Calculated properties

When Ba2ZrTiO6 (P4/mmm) (at 6 GPa) is calculated with PW91, the mean atomic volume is 14 Å³/atom.
When Ti (Fm-3m) is calculated with optB88-vdW, the incompressibility is 112 GPa. Experiment gives Ti (P63/mmc) a bulk modulus of 107.3 GPa (300 K).
When ordered Si0.5Ge0.5 (C2/m) (-0.75% (100) biaxial strain) is calculated with GFN1-xTB (tight binding), the hole eff. mass (directional harmonic avg.) is 0.175 m_e, the strain energy per atom is 1.239 meV atom⁻¹ and the average of the two in-plane principal stresses (tension taken as positive) is -1.156 GPa.
When TiBiFe2O6 (R3) (-1.5% axial strain in the [0001] direction) is calculated with SevenNet-0 (machine-learned potential) (remark: not the ground state), the strain energy per atom is 0.852 meV atom⁻¹ and the uniaxial tensile stress (negative in compression) is -1.508 GPa.
We ran PBE on wurtzite AlSb (remark: doubtful) and found that its stiffness matrix element C11 is 91.76 GPa, its stiffness matrix element C12 is 33.09 GPa, its ν_VRH is 0.260 and its longitudinal acoustic velocity (polycrystalline average) is 4.621 km/s. As measured, AlSb (F-43m) has a longitudinal speed of sound of 4.91 km/s. As measured, AlSb (zincblende, F-43m) has a Poisson's ratio of 0.33.
We ran LAK on ordered Sc0.5Al0.5N (Cm) (+3% axial strain in the [001] direction) (remark: doubtful) and found that its hole eff. mass (directional harmonic avg.) is 2.765 m_e.
We ran PET-OMAD-S (machine-learned potential) on MgO (Fm-3m) (at 3 GPa) and found that its mean atomic volume is 9 Å³/atom. As measured, MgO (Fm-3m) at ambient pressure has a volume of 9.34 Å³/atom (diffraction).
When MgCd4Se2Te3 (I-4m2) (+0.75% uniaxial strain along [110]) is calculated with LDA, the calculated band-gap energy is 0.7 eV.
We ran PBEsol on ordered CdS0.8Se0.2 (R3m) and found that its mean atomic volume is 25 Å³/atom.
When GaB2N2P (P3m1) is calculated with PBE (remark: doubtful: it includes the strain energy of another functional's geometry), the formation energy is -0.3 eV per atom.
When AgAl4 (P-6m2) (-2% (11-20) biaxial strain) is calculated with PBEsol, the mean atomic volume is 16 Å³/atom.
When Ti8N5 (P-4m2) (+0.75% (100) biaxial strain) is calculated with GFN1-xTB (tight binding), the strain energy per atom is 0.883 meV atom⁻¹ and the average of the two in-plane principal stresses (tension taken as positive) is 1.408 GPa.
We ran PBE on Ca2TiSnO6 (P4/mmm) (at the lattice parameters of Pb2TiSnO6) and found that its lowest zone-center optical phonon frequency (negative if imaginary) is -222.5 cm⁻¹.
We ran PBEsol on Sr2Ca2As2O (Cmm2) and found that its conduction-band effective mass is 0.26 m_e.
We ran PBE0@PBE on a 2D slab of TlI (isotropic in-plane strain of +1.5%) and found that its ionization potential (IP) is 6.2 eV.
When ordered Ge0.75Si0.25 (P-4m2) is calculated with HSEsol, the calculated band-gap energy is 0.9 eV.